Calculated properties

According to r2SCAN+rVV10, the TaO2(101) (P42/mnm)/Mg4Nb2O9(0001) (P-3c1) interface, coincidence cell 2 (remark: this method failed a lab check: work of separation) has a work of separation of 1.24 J/m².

At the r2SCAN+rVV10 with HSE06 band edges level, the KrF2(101) (I4/mmm)/WSe2(0001) (P63/mmc) heterointerface, coincidence cell 2 shows a valence offset (film less substrate) of -4.02 eV and a conduction offset (film less substrate) of -0.790 eV.

According to r²SCAN, Nb4B3C2 (space group Cmcm) has a shear modulus of 209 GPa and a Young's modulus of 507 GPa.

At the HSE06 with r2SCAN's spin-orbit shift level, a CH/PtO2 van der Waals heterostructure (remark: unreliable, as it has next to no gap) shows a computed lower sheet's gap of 3.43 eV and a computed upper sheet's gap of 4.32 eV.

At the r2SCAN+rVV10 with HSE06 band edges level, BaTiO3(11-20) (R3m) contacted by Y2BiO2(103) (I4/mmm) (remark: this method failed a lab check: a barrier's change between two metals on one substrate) shows an electron barrier of 0.253 eV and a hole barrier of 3.41 eV.

At the HSE06 with spin–orbit coupling level, In0.5Ga0.5P/In0.5Al0.25Ga0.25P on GaAs(001) shows an electron barrier from the first layer into the second of 0.139 eV, a hole barrier from the first layer into the second of 0.122 eV, a computed first layer's gap of 1.94 eV and a computed second layer's gap of 2.20 eV.

According to r2SCAN+rVV10 with HSE06 band edges, F-43m BP(100) on F-43m CdTe(100), fit 2 has a valence offset (film less substrate) of 0.502 eV and a conduction offset (film less substrate) of 1.16 eV.

At the r2SCAN+rVV10 level, the LiI(100) (Fm-3m)/SrTiO3(100) (Pm-3m) interface shows a work of separation of 0.704 J/m², a shortest distance across of 2.04 Å and an interface dipole of 0.822 eV.

According to a dielectric-dependent hybrid with spin–orbit coupling, SrSnO3/BiGaO3 on KSbO3(001) has a hole barrier from the first layer into the second of -1.68 eV, a computed first layer's gap of 4.49 eV and a computed second layer's gap of 3.01 eV.

At the r2SCAN+rVV10 with HSE06 band edges level, a WSe2/W0.5Mo0.5Se2 van der Waals heterostructure (remark: this method failed a lab check: barrier for holes) shows a hole barrier from the lower sheet into the upper of -0.190 eV.

At the r²SCAN level, low-temperature Mn4Al11 shows a bulk modulus of 93 GPa.

According to r2SCAN+rVV10, I41/amd Mo2N(001) on P-1 Nb2Se9(001) has a shortest distance across of 2.11 Å and an interface dipole of -1.25 eV.

At the r2SCAN+rVV10 level, the Ra(100) (Im-3m)/Ru(10-11) (P63/mmc) interface, coincidence cell 4 shows a work of separation of 1.78 J/m², a shortest distance across of 2.91 Å and a contact potential of -2.68 eV.

According to r2SCAN+rVV10 with HSE06 band edges, Pt(111) deposited on rock salt-type MgO(110) has an electron barrier of 3.62 eV.

At the r2SCAN+rVV10 level, P42/mnm MoO2(100) on P2/c ScTaO4(11-1), fit 2 (remark: this method failed a lab check: work of separation) shows a work of separation of 0.972 J/m².

At the r2SCAN+rVV10 with HSE06 band edges level, CdSe(10-10) (P63mc) contacted by AuSn(10-11) (P63/mmc) (remark: this method failed a lab check: a barrier's change between two metals on one substrate) shows an electron barrier of 0.434 eV and a hole barrier of 1.02 eV.

According to r2SCAN+rVV10, the VS4(010) (C2/c)/Zn2V2O7(110) (C2/m) interface has a work of separation of 0.328 J/m², a shortest distance across of 2.56 Å and an interface dipole of -0.842 eV.

According to r²SCAN, the AlGaSb2(110)–ZrB2 interface has an interface energy of 1.75 J/m².

According to r2SCAN+rVV10 with HSE06 band edges, the LaOF(001) (P4/nmm)/MoSe2(0001) (P63/mmc) heterointerface has a valence offset (film less substrate) of -1.14 eV and a conduction offset (film less substrate) of 3.85 eV.

At the r2SCAN+rVV10 level, the NbN(10-10) (P-6m2)/Li2S(110) (Fm-3m) interface, coincidence cell 2 shows a shortest distance across of 2.12 Å and an interface dipole of 0.590 eV.

According to r2SCAN+rVV10 with HSE06 band edges, P4/nmm SmSF(001) on Pm-3m BaSnO3(100) (remark: 4f levels left out) has a valence offset (film less substrate) of 0.462 eV and a conduction offset (film less substrate) of -0.0844 eV.

At the r2SCAN+rVV10 level, P63/mmc Ta3AlC2(0001) on Pnma Ru2Si(001) shows a work of separation of 5.33 J/m², a shortest distance across of 2.49 Å and a contact potential of 0.359 eV.

According to r2SCAN+rVV10 with HSE06 band edges, Ge2As2Te5(0001) (P-3m1) contacted by TiAl(001) (P4/mmm) (remark: this method failed a lab check: a barrier's change between two metals on one substrate) has an electron barrier of 0.000641 eV and a hole barrier of 0.451 eV.

In the lab, YIr2Si2 (P4/nmm) shows a volume of 16.12 Å³/atom (293 K, diffraction). At the r²SCAN level, CaBe2Ge2-type YIr2Si2 shows a volume of 16.6 Å³ per atom.